DFT results

formula & symmetry & system & functional & remark & result & observed \\
\hline
Cd1 S2 Zn1 & F$\bar{4}$3m & neutral S self-interstitial (S$_{i}$), 32-atom simulation cell & DD-RSH-CAM & - & calculated widest gap near the Fermi level 2.521 eV; calculated gap between filled and empty levels 2.521 eV & - \\
Mg2 O6 Sn3 Zn1 & Pm & - & optPBE-vdW & - & calculated widest gap near the Fermi level 1.657 eV; calculated gap between filled and empty levels 1.657 eV & - \\
Ga1 P1 & P4$_2$/mnm & As-for-P substitution (AsP), 1 out of 16 & DFT-HSE06 & - & calculated widest gap near the Fermi level 1.811 eV; calculated gap between filled and empty levels 1.811 eV & undoped Ga1 P1 (phase not stated): band gap = 2.24 eV (indirect, approximate) \\
Cd1 Mg1 S6 Zn4 & P3m1 & neutral S vacancy defect (VS) (site 4 of 6), 36-atom simulation cell & DFT-HSE06 & - & calculated widest gap near the Fermi level 2.343 eV; calculated gap between filled and empty levels 2.343 eV & - \\
zircon (ZrSiO$_4$) & - & As-for-O substitution (AsO), 1 out of 32 & DD-RSH-CAM & - & calculated widest gap near the Fermi level 3.215 eV; calculated gap between filled and empty levels 3.215 eV; net spin moment of the cell 1 μB; largest spin moment on one atom 0.341 μB & undoped ZrSiO4 (I41/amd): band gap = 7.1 eV (estimate from synchrotron-excited luminescence spectra) \\
Zn2TiO4 & P4322 & Cd substituting for Zn (4-fold site), 1 in 8 & DFT-PBEsol & - & calculated widest gap near the Fermi level 2.359 eV; calculated gap between filled and empty levels 2.359 eV & undoped Zn2TiO4 (cubic inverse spinel, Fd-3m): optical gap = 3.44 eV (direct Tauc plot, phase assigned within multiphase powder, diffuse reflectance Tauc plot) \\
Ir1 Mn1 Sn1 Ti1 & F$\bar{4}$3m & - & DFT-HSE06 & - & calculated widest gap near the Fermi level 1.278 eV; calculated gap between filled and empty levels 1.278 eV & - \\
As4 Mg2 Si1 Sn1 & I$\bar{4}$ & - & RS-DDH & - & calculated widest gap near the Fermi level 1.723 eV; calculated gap between filled and empty levels 1.723 eV & - \\
Ge2Si & Pmm2 & - & HSEsol+SOC & - & calculated widest gap near the Fermi level 0.725 eV; calculated gap between filled and empty levels 0.725 eV & - \\
O4 Se1 Sr1 & P2$_1$/c & Pb-for-Sr substitution (PbSr), 1 out of 4 & DFT-r2SCAN & - & calculated widest gap near the Fermi level 4.733 eV; calculated gap between filled and empty levels 4.733 eV & - \\
Ga3 S2 Se1 & - & Cd-for-Ga substitution (CdGa) (site 4 of 6) in a sheet, 1 out of 18 & HSE12s & - & calculated widest gap near the Fermi level 1.786 eV; calculated gap between filled and empty levels 0.936 eV; net spin moment of the cell 1 μB; largest spin moment on one atom 0.182 μB & - \\
Cd2HgZnS4 & P-4m2 & - & DFT-HSE06 & - & calculated widest gap near the Fermi level 1.734 eV; calculated gap between filled and empty levels 1.734 eV & - \\
ScIn3S6 & R3 & - & DFT-HSE06 & - & calculated widest gap near the Fermi level 2.342 eV; calculated gap between filled and empty levels 2.342 eV & - \\
Cu1 Gd1 O1 Se1 & P4/nmm & - & DFT-HSE06 & - & calculated widest gap near the Fermi level 2.323 eV; calculated gap between filled and empty levels 2.323 eV; largest spin moment on one atom 6.932 μB & - \\
Ca2 O6 Os1 Sc1 & P2$_1$/c & - & DFT-HSE06 & not the ground state & calculated widest gap near the Fermi level 1.813 eV; calculated gap between filled and empty levels 1.813 eV & - \\
AgZn2GaO4 & I-42m & neutral Zn vacancy, 32-atom cell & DFT-HSE06 & - & calculated widest gap near the Fermi level 1.655 eV; calculated gap between filled and empty levels 0.000 eV & - \\
Mg2 N4 Si1 Ti1 & Pmn2$_1$ & neutral Cu interstitial (Cu$_{i}$), 32-atom simulation cell & DFT-HSE06 & - & calculated widest gap near the Fermi level 3.563 eV; calculated gap between filled and empty levels 0.000 eV & - \\
K2TlCl3 & Immm & - & DFT-PBEsol & - & calculated widest gap near the Fermi level 3.836 eV; calculated gap between filled and empty levels 3.836 eV & - \\
Ag1 C1 N1 O1 & Cmcm & Cr-for-Ag substitution (CrAg), 25% Cr-doped & HSE06+D3(BJ) & doubtful: the moment doesn't fit the electron count, so bands are partly filled on this k-mesh & calculated widest gap near the Fermi level 1.439 eV; calculated gap between filled and empty levels 0.000 eV; net spin moment of the cell 3.833 μB; largest spin moment on one atom 3.346 μB & undoped Ag1 C1 N1 O1 (Cmcm): optical gap = 4.0 eV (optical) \\
Sr5Ca3Si4 & Pm & neutral Sr vacancy (site 1 of 5), 24-atom cell & TASK & - & calculated widest gap near the Fermi level 1.258 eV; calculated gap between filled and empty levels 0.000 eV & - \\
Cd3 O8 Zn5 & P3m1 & - & DFT-HSE06 & - & calculated widest gap near the Fermi level 1.150 eV; calculated gap between filled and empty levels 1.150 eV & - \\
Al1 Ga2 In1 Sb4 & P$\bar{4}$m2 & Zn-for-In substitution (ZnIn), 1 out of 4 & DFT-HSE06 & - & calculated widest gap near the Fermi level 0.788 eV; calculated gap between filled and empty levels 0.000 eV & - \\
Ni3 O8 V2 & Cmce & Ru-for-vanadium substitution (Ru$_{V}$), 1 out of 4 & r2SCAN+rVV10 & doubtful & calculated widest gap near the Fermi level 0.299 eV & undoped Ni3 O8 V2 (Kagome staircase, commensurate antiferromagnetic state, Cmce): band gap = 2.35 eV (single crystal, 1.6 K, optical absorption) \\
Al2 Cd1 S3 Se1 & P1 & neutral Al self-interstitial (Al$_{i}$), 35-atom simulation cell & DD-RSH-CAM & - & calculated widest gap near the Fermi level 1.244 eV; calculated gap between filled and empty levels 1.235 eV; net spin moment of the cell 1 μB; largest spin moment on one atom 0.232 μB & - \\